Calculated properties

* trigonal ordered PtSi0.5Ge1.5 in P3m1: DFT-PBEsol average volume per atom 21.3 Å³ per atom
* cubic Ba2ZrPbO6 in Fm-3m, +1% axial strain in the [111] direction: vdW-DF-C09 average volume per atom 15.4 Å³ per atom
* tetragonal Al3BN2P2 in P-4m2, (001) plane strained biaxially by +0.8%: HISS calculated bandgap energy 1.60 eV
* YPt5 in F-43m: optPBE-vdW calculated bandgap energy 0.00 eV
* brownmillerite Sr2In2O5 in Ima2, -0.8% uniaxial strain along [100]: DFT-r2SCAN average volume per atom 15.6 Å³ per atom [lab value: unstrained Sr2In2O5 (Ima2): volume = 15.46 Å³/atom (diffraction)]
* triclinic ordered In0.5Ga0.25Al0.25Sb0.75As0.25 in P1: HISS average volume per atom 29.7 Å³ per atom
* double perovskite Ba2LuSbO6: DFT-PBEsol ΔEf -2.82 eV atom⁻¹
* LaPdGa in P-6m2: DFT-PBEsol ΔEf -0.81 eV atom⁻¹